Calculated properties

IrCo2 (P-3m1), ε_biax = +1.6% in the (0001) plane / MACE-MPA-0 (machine-learned potential) / volume per atom: 12.7 Å^3/atom
RuCu3Al3 (R3m) / DFT (PBEsol) / volume per atom: 13.3 Å^3/atom
In2GaTe2S (P4mm) / r2SCAN+D3(BJ) / volume per atom: 28.5 Å^3/atom
LaKSeTe (R3m) / DFT (PBEsol) / volume per atom: 34.4 Å^3/atom
Nb6AlPb (Pm-3) / PET-OMAD-S (machine-learned potential) / volume per atom: 17.9 Å^3/atom
TaPt6Sn (P4/mmm) / optB88-vdW / volume per atom: 16.5 Å^3/atom
Cs2TlCrF6 (Fm-3m) / LDA+U / volume per atom: 17.8 Å^3/atom
Cu2In (I4/mmm) / DFT (r2SCAN) / volume per atom: 14.8 Å^3/atom
ZrPdSb (Pnma) / DFT (PBEsol) / volume per atom: 19.2 Å^3/atom; vs experimental value: volume 19.17 Å³/atom (diffraction)
LaAlWO6 (P312) / GAM / volume per atom: 13.1 Å^3/atom
CsLaGe2O6 (P4/mmm) / DFT (PBEsol) / volume per atom: 11.9 Å^3/atom
Pd2Cu2Ag3 (Cm) / EAM (force field) / volume per atom: 15.0 Å^3/atom